Computed values

compound, symmetry, case, functional, remark, result, experiment
rhombohedral Sc3GaO6, "R3, rhombohedral", -, PET-OMat-S (machine-learned potential), -, volume 11.5 Å^3/atom, -
alpha-molybdenum diboride, -, -, LDA, -, DOS within ~0.4 eV of EF 0.490 states/eV per atom, -
CuCoAl2, P4/mmm, -, PBE, -, DOS within ~0.2 eV of EF 0.361 states/eV per atom; electron spin polarization in an energy window around EF 1.93 %; polycrystalline shear modulus in the Voigt-Reuss-Hill approximation 69.18 GPa; Young's modulus E in the Hill approximation 178.4 GPa; elastic stiffness coefficient c11 202.6 GPa; elastic stiffness coefficient c12 103.2 GPa, -
BaSrZr2O6, P4/mmm, -, r2SCAN, -, calculated minimum direct band gap 3.844 eV, -
cubic Cs3YBr6, "Fm-3m, cubic", at 3 gigapascals, PBEsol, doubtful, directional harmonic mean hole mass ⟨1/mh*⟩⁻¹ 2.451 m_e, -
monoclinic In2YAlN4, "Cm, monoclinic", -, LDA, doubtful: it includes the strain energy of another functional's geometry, formation energy from the elements -1.04 eV atom⁻¹, -
tetragonal In2PSb, "P-4m2, tetragonal", -, PBEsol, -, bulk modulus 53 GPa, -
tetragonal copper monoxide, "P42/mmc, tetragonal", "+1.5% uniaxial deformation along [001], cell otherwise fixed", PBE, -, DOS within ~0.2 eV of EF 0.574 states/eV per atom; average band velocity magnitude at EF 2.868 10⁵ m/s; strain-induced change in total energy 2.330 meV per atom; uniaxial stress (tension positive) 4.765 GPa, -
monoclinic WCr2B3, "C2/m, monoclinic", -, PBEsol, -, formation energy from the elements -0.49 eV atom⁻¹, -
hexagonal TaWTe4, "P-6m2, hexagonal", sheared by +1.5% between the [1-100] and [0001] axes, LDA, -, DOS within ~0.2 eV of EF 0.532 states/eV per atom, -
wurtzite tin monocarbide, -, +1.5% equibiaxial strain in (0001), GW (G0W0 from PBE), -, calculated band-gap energy 1.11 eV, -
rhombohedral In2Al3P2As3, "R3m, rhombohedral", at 2 gigapascals, r2SCAN, -, ΔV/V -2.576 %, -
HfTa3Si4, Pmm2, -, PBEsol, doubtful: it includes the strain energy of another functional's geometry, formation energy from the elements -0.36 eV atom⁻¹, -
tetragonal MnNi2Sb, "P42/mmc, tetragonal", -, LDA, not the ground state, volume 13.4 Å^3/atom, MnNi2Sb (Fm-3m): volume 13.50 Å³/atom (diffraction)
tetragonal HfCoNiSi2, "I-4m2, tetragonal", -2.4% equibiaxial strain in (001), revTPSS, -, volume 12.7 Å^3/atom, -
InGaSbAs, R3m, -, PBE, -, volume 30.1 Å^3/atom, -
monoclinic YSc2AlN4, "C2, monoclinic", +1.5% equibiaxial strain in (100), PBEsol, doubtful: the gap is so narrow that the bands may be inverted, electron effective mass m* 0.20 m_e, -
rhombohedral GaAlAsSb, "R3m, rhombohedral", -, revTPSS, -, electron effective mass m* 0.08 m_e, -
zinc-blende magnesium telluride, -, -, r2SCAN, -, volume 33.7 Å^3/atom, MgTe (P63mc): volume 33.00 Å³/atom (diffraction)
zinc-blende cadmium(II) telluride, -, -, PBE+D4, -, volume 35.1 Å^3/atom, volume 34.01 Å³/atom (diffraction)
orthorhombic Co4Pt3Pd, "Pmmm, orthorhombic", -, revTPSS, -, total magnetic moment per atom 1.13 Bohr magnetons per atom, -
CsAgF3 perovskite, I4/mcm, +1.5% uniaxial strain along [110], PBE, -, average Poisson strain -0.897 %, -
trigonal In2AlAsSb2, "P3m1, trigonal", -, PBEsol, -, "D_calc 5.216 g/cm³; mean nearest-neighbour distance 2.679 Å; lattice parameter a 4.411 Å; c-axis length 10.87 Å; ⟨dNN⟩ (In site, 4-fold coordination) 2.752 Å", -
monoclinic GeSi2P4, "P21/m, monoclinic", "biaxially strained by +2.4% in the (100) plane, cell otherwise fixed", PBEsol, -, mean nearest-neighbour distance 2.286 Å; shortest center-to-vertex distance in the P coordination polyhedron 2.243 Å; longest P–neighbour distance in the first coordination sphere 2.400 Å, -
monoclinic TaVO5, "Pm, monoclinic", at 3 gigapascals, PBE, doubtful, electron effective mass m* 1.37 m_e, -
B1 zirconium(IV) carbide, -, -, PBE, -, bulk modulus 223 GPa, bulk modulus 206 GPa (298 K)
rhombohedral CuGaHfTiO6, "R3, rhombohedral", -, SevenNet-l3i5 (machine-learned potential), -, lowest optical phonon frequency at Γ (imaginary shown as negative) 54.58 cm-1, -
hexagonal Na2PbSnO4, "P-6m2, hexagonal", -, SevenNet-l3i5 (machine-learned potential), -, elastic stiffness coefficient c11 83.74 GPa; elastic stiffness coefficient c12 84.31 GPa; elastic stiffness coefficient c13 22.63 GPa; elastic stiffness coefficient c33 133.8 GPa; elastic stiffness coefficient c44 31.56 GPa, -
hexagonal TiSTe, "P63mc, hexagonal", -, PBE+D3(BJ), -, polycrystalline shear modulus in the Voigt-Reuss-Hill approximation 13.69 GPa; Young's modulus E in the Hill approximation 36.63 GPa; elastic stiffness coefficient c11 79.64 GPa; elastic stiffness coefficient c12 43.13 GPa; elastic stiffness coefficient c13 16.19 GPa; elastic stiffness coefficient c33 49.12 GPa, -
BeSeO4, I-4, -, LDA, -, volume 12.4 Å^3/atom, -
monoclinic HfCo2PdSi4, "Pm, monoclinic", -2.25% equibiaxial strain in (010), r2SCAN, -, volume 13.5 Å^3/atom, -
tetragonal Fe2Co3Pt3, "P-4m2, tetragonal", -, PBE, doubtful: it includes the strain energy of another functional's geometry, formation energy from the elements -0.12 eV atom⁻¹, -